According to SevenNet-l3i5 (machine-learned potential), ordered Ge0.25Si0.75 in #6 has an average volume per atom of 21.2 Å³/atom.
In experiments on NTi (Fm-3m), the volume is 9.49 Å³/atom (diffraction). According to r2SCAN meta-GGA, rocksalt NTi in #225 has an average volume per atom of 9.5 Å³/atom.
At the r2SCAN meta-GGA level, Ni3O4 in #227 shows an average volume per atom of 9.3 Å³/atom.
In experiments on O3SrTi (Pm-3m), the volume is 11.91 Å³/atom (diffraction). According to RPBE, cubic perovskite O3SrTi has an average volume per atom of 12.6 Å³/atom.
According to SevenNet-l3i5+D3(BJ) (machine-learned potential), O2PbSn in #99 has an average volume per atom of 18.5 Å³/atom.
At the rigid-ion Morse (force field) level, BaCaTiSnO6 in I-4 shows an average volume per atom of 12.7 Å³/atom.
At the PBE+U level, LiMn2O6Sb in #99 shows an average volume per atom of 11.7 Å³/atom.
According to SevenNet-l3i5 (machine-learned potential), double perovskite MgO6Sr2W in #87 (under uniaxial strain of +1% in the [001] direction) has an average volume per atom of 13.0 Å³/atom.
According to rVV10, Pt3S4Se4Zr in #10 has an average volume per atom of 21.7 Å³/atom.
According to PET-OMat-S (machine-learned potential), Ge2HfNbSi2 in #5 has an average volume per atom of 16.3 Å³/atom.
According to r2SCAN meta-GGA, ordered Hf0.5Zr0.5Se2 in #11 (under uniaxial strain of -3% in the [100] direction) has an average volume per atom of 23.1 Å³/atom.
According to DFT (PBEsol), ordered Ta0.5Nb0.5P in #44 (biaxial ε_∥ = -0.5%, (010) plane) has an average volume per atom of 15.5 Å³/atom.
At the DFT (PBEsol) level, GePbSTe in #25 shows an average volume per atom of 26.6 Å³/atom.
When unstrained NaCuSe (P4/nmm) is measured, the volume is 19.11 Å³/atom (diffraction). At the DFT-LDA level, NaCuSe in P4/nmm (+2% uniaxial strain along [110]) shows an average volume per atom of 17.6 Å³/atom.
According to SevenNet-l3i5 (machine-learned potential), EuSiSb2 in P3m1 (remark: doubtful: it relaxed to a cell whose proportions differ from the given one's by over 8%) has an average volume per atom of 34.6 Å³/atom.
According to MACE-MPA-0 (machine-learned potential), Au2Y in #139 has an average volume per atom of 21.5 Å³/atom.
According to r2SCAN meta-GGA, Ge2IrPd7Si6 in #6 has an average volume per atom of 15.0 Å³/atom.
At the PET-OMat-S+D3(BJ) (machine-learned potential) level, CdHgSSe in R3m shows an average volume per atom of 27.3 Å³/atom.
In experiments on Mo (Im-3m), the volume is 15.59 Å³/atom (diffraction). According to r2SCAN+rVV10, Mo in #139 has an average volume per atom of 15.9 Å³/atom.
According to r2SCAN+SOC, Ca3SiTe in P-6m2 has an average volume per atom of 30.3 Å³/atom.
At the DFT (PBEsol) level, Sc5InN6 in C2/m shows an average volume per atom of 11.4 Å³/atom.
At the DFT (PBEsol) level, La2O6PbSn in #148 shows an average volume per atom of 15.9 Å³/atom.
According to DFT (PBEsol), Y2PbTiO6 in R32 has an average volume per atom of 14.5 Å³/atom.
As measured, O2W (P21/c) has a volume of 11.09 Å³/atom (diffraction). At the PW91 level, rutile O2W shows an average volume per atom of 11.3 Å³/atom.
According to r2SCAN meta-GGA, AgInO6Si2 in #121 has an average volume per atom of 9.2 Å³/atom.
At the DFT-LDA level, TaW2 in #139 shows an average volume per atom of 15.9 Å³/atom.
At the MACE-MPA-0 (machine-learned potential) level, Al4MoNb in #22 (15 GPa) shows an average volume per atom of 14.8 Å³/atom.
At the rVV10 level, PdSeS in P21/c (-1% uniaxial strain along [001]) shows an average volume per atom of 21.2 Å³/atom.
As measured, InN (P63mc) has a volume of 15.39 Å³/atom (diffraction). At the RPBE level, wurtzite InN in #186 shows an average volume per atom of 16.5 Å³/atom.
At the DFT (PBEsol) level, B4Fe2NiPt in #6 shows an average volume per atom of 8.4 Å³/atom.
According to DFT (PBE), FeRu in #166 (remark: not the ground state) has an average volume per atom of 12.8 Å³/atom.
At the DFT-LDA level, TaTe4W in #187 (biaxial ε_∥ = -2%, (0001) plane) shows an average volume per atom of 23.9 Å³/atom.